Simulation summary

Compound, Space group, Functional, Elastic bulk modulus [GPa], observed
Ba₂O₆TaY, Fm-3m, r2SCAN meta-GGA, 151, "bulk modulus 157 GPa (powder, synchrotron X-ray diffraction in a diamond anvil cell)"
hcp Fe, -, r2SCAN meta-GGA, 147, "bulk modulus 160 GPa (hcp (ε), approximate; high-pressure phase, extrapolated to zero pressure, compression equation of state)"
Ge₆MgNi₆, P6/mmm, r2SCAN meta-GGA, 147, -
NiPb₃Tb₅, P6₃/mcm, r2SCAN meta-GGA, 62, -
As₃H₅O₁₀, P-1, r²SCAN+rVV10, 28, -
GeAs4Te7, P-3m1, r²SCAN+rVV10, 32, -
SnTe, Pm-3m, r²SCAN+rVV10, 46, "SnTe (rock-salt, Fm-3m): bulk modulus 42 GPa"
O₅Rb₂Si₂, C2/c, r2SCAN meta-GGA, 34, -